TiS (P-6m2) was studied in DFT (PBE), where its density equals 4.460 g/cm³, its mean distance to the nearest neighbour equals 2.480 Å, its lattice constant a equals 3.267 Å, its lattice constant c equals 3.220 Å and its shortest distance from Ti to another atom equals 2.480 Å. Experiment gives it a = 3.287, c = 3.21 Å (powder). Experiment gives TiS (P63/mmc) a density of 4.57 g/cm³ (x-ray). Within DFT (PBEsol), a sheet of In2Sc2SeTe5 (remark: doubtful) is found to have an electron affinity of 5.25 eV. AlBN2 (P3m1) was studied in hybrid DFT (HSE06), where its calculated band gap equals 5.47 eV. Within SCAN, Te2SeO9 (P-3m1) (at 8 GPa) (remark: doubtful) is found to have a density of states within about 0.4 eV of the Fermi level of 0.254 states/eV per atom. A sheet of AgBP2S6 (-0.75% biaxial strain in its plane) was studied in PBE0@PBE, where its calculated smallest direct gap equals 3.051 eV. Within DFT (PBEsol), Li5Cl4Br (Immm, #71) (+2.4% biaxial strain in the (010) plane, other dimensions held) is found to have a mean distance to the nearest neighbour of 2.564 Å, a shortest distance from Br to its first shell of neighbours of 2.572 Å and a longest distance from Br to its first shell of neighbours of 2.731 Å. Within DFT (PBEsol), the lanthanum aluminum scandium oxide LaAlSc2O6 (P3m1, #156) (remark: doubtful: it includes the strain energy of another functional's geometry) is found to have an energy of formation of -3.13 eV per atom. SnGeSi2O8 (Imm2) (-1% biaxial strain in the (010) plane) was studied in BLYP, where its hole mass (harmonic mean over directions) equals 1.416 m_e. Ba2CaHf3O9 (P-3m1) was studied in SevenNet-0 (machine-learned potential), where its volume equals 14.5 Å³ per atom. Within TPSS, YScAuGa (P-43m) (remark: doubtful: it includes the strain energy of another functional's geometry) is found to have an energy relative to the F-43m order of -8.838 meV/atom. Within DFT (r2SCAN), GeSc2Te4 (I-4m2) (remark: doubtful) is found to have a hole mass (harmonic mean over directions) of 0.421 m_e. Within DFT (PBE), the indium gallium phosphide InGaP2 (P3m1, #156) is found to have an energy of formation of -0.28 eV per atom. Within DFT (PBE), tetragonal perovskite RuSrO3 (I4/mcm, #140) is found to have a density of states within about 0.2 eV of the Fermi level of 0.518 states/eV per atom, a spin polarisation near the Fermi level of -20.84 % and a largest spin moment on one atom of 1.054 μB. Measurements on RuSrO3 (perovskite, Pnma) find an ordered moment of 1.4 μB (for Ru, neutron diffraction). Within MACE-MPA-0 (machine-learned potential), In4PAsSb2 (Cm, #8) is found to have a shear modulus (Hill average) of 18.28 GPa, a Young's modulus (Hill average) of 48.45 GPa, a Poisson's ratio (Hill average) of 0.326, a Vickers hardness (empirical estimate) of 2.760 GPa, a longitudinal speed of sound in a polycrystal of 3.671 km/s and a transverse speed of sound in a polycrystal of 1.867 km/s. Within DFT (PBEsol), the lithium iron oxide Li2FeO3 (C2/m, #12) (-1% biaxial strain in the (001) plane) is found to have a net moment of 0.33 μB per atom. Within PBE+U, BaSb2Cr2O8 (R-3, #148) is found to have a net moment of 0.46 μB per atom.